Simulation summary

formula  symmetry  case  functional  remark  result  experiment
In2Ga3N5  Imm2  -  r2SCAN0  -  volume 12.7 Å³ per atom  -
PtSTe  F-43m  -  DFT (r2SCAN)  -  lowest optical phonon at the zone centre (negative if imaginary) 67.57 cm⁻¹  -
Lu4C3  I-43d  in the Sc4C3 lattice  SevenNet-l3i5 (machine-learned potential)  without LO-TO splitting  top optical phonon 592 cm⁻¹  -
NaIrTe2  P6_3/mmc  (0001)-plane biaxial strain: -1.5%  hybrid DFT (HSE06)  -  calculated smallest direct gap 1.504 eV; energy relative to the unstrained cell 5.256 meV/atom; mean in-plane stress, positive in tension -2.187 GPa  -
BaZrN2  I-42d  -  DFT-PBEsol  -  mean electron mass 0.40 electron masses  -
2H-ScCuO2  P6_3/mmc  ε_[1-100] = -1%, uniaxial  r2SCAN+D3(BJ)-ATM  -  volume 12.5 Å³ per atom  unstrained ScCuO2 (P63/mmc): volume 12.79 Å³/atom (300 K, diffraction)
Ag2CdSnSTe3  Cm  under uniaxial strain of -3% in the [010] direction, other dimensions fixed  PET-OMat-S (machine-learned potential)  -  lowest optical phonon at the zone centre (negative if imaginary) 23.98 cm⁻¹  -
Y2HfO3  I4/mmm  on the lattice of Y2HfN3  DFT (r2SCAN)  doubtful: two programs disagree under PBEsol  Drude plasma energy (along c) 2.493 eV  -
Ge2SiN4  Imma  -1.5% biaxial strain in the (001) plane  AK13  -  calculated band gap 3.37 eV  -
BaZnSi  P-6m2  -  PET-OMat-S (machine-learned potential)  -  energy of formation -0.37 eV per atom  -
TiTa2W3  P-3m1  -  r2SCAN+SOC  -  volume 16.5 Å³ per atom  -
SrMgGaGe2  I-4m2  -  DFT (r2SCAN)  -  density of states within about 0.2 eV of the Fermi level 0.310 states/eV per atom; shear modulus (Hill average) 21.92 GPa; Young's modulus (Hill average) 57.77 GPa; elastic constant C11 98.34 GPa; elastic constant C12 25.74 GPa; elastic constant C13 38.12 GPa  -
In2PSb  Cm  -  DFT (LDA)  -  volume 29.1 Å³ per atom  -
Mg2GeO4 (magnesium orthogermanate)  P-3m1  -  DFT-PBEsol  -  hole mass (harmonic mean over directions) 5.400 m_e; shear modulus (Hill average) 62.77 GPa; Young's modulus (Hill average) 158.9 GPa; elastic constant C11 170.5 GPa; elastic constant C12 71.90 GPa; elastic constant C13 60.54 GPa  Mg2GeO4 (spinel, Fd-3m): shear modulus 110 GPa (single crystal, 298 K)
Mo2Ag2Cu  I4mm  under 4 GPa pressure  EAM (force field)  doubtful: it relaxed to a cell whose proportions differ from the given one's by over 8%  lowest optical phonon at the zone centre (negative if imaginary) 77.46 cm⁻¹  -
RbMgAsBr5Cl  P1  -  BEEF-vdW  -  volume 35.5 Å³ per atom  -
RuCu2  P-3m1  -  PET-MAD-S 1.6 (machine-learned potential)  without LO-TO splitting  top optical phonon 226 cm⁻¹  -
CdSc2ZrO  P4/mmm  in the MgSc2ZrO lattice  DFT (r2SCAN)  -  resistivity at 300 K 33.9 μΩ cm  -
BaB2GeO6  R-3  ε_[0001] = +0.75%, uniaxial  DFT-PBEsol  -  static permittivity 10.6  -
HfAgGa2  P4/mmm  -  DFT (LDA)  -  volume 16.3 Å³ per atom  -
In2SnS5  P1  -  PBEsol+D3  -  calculated band gap 1.32 eV  -
EuIr2Ge2  I4/mmm  on the lattice of CaIr2Ge2  DFT (r2SCAN)  -  density of states within about 0.2 eV of the Fermi level 0.598 states/eV per atom; spin polarisation near the Fermi level 54.46 %; largest spin moment on one atom 6.791 μB  -
Ga2Te3 (digallium tritelluride)  Imm2  -  DFT (r2SCAN)  -  volume 32.2 Å³ per atom  -
HgZnTe2  I-42d  under 4.5 GPa pressure  MACE-MPA-0 (machine-learned potential)  -  lowest optical phonon at the zone centre (negative if imaginary) 17.55 cm⁻¹  -